Crystal; Case; Method; Volume [Å³ per atom]; measured
skutterudite IrSb3; -1.6% biaxial strain in the (111) plane; GGA-PBEsol; 24.5; unstrained IrSb3 (Im-3): volume 24.76 Å³/atom (diffraction)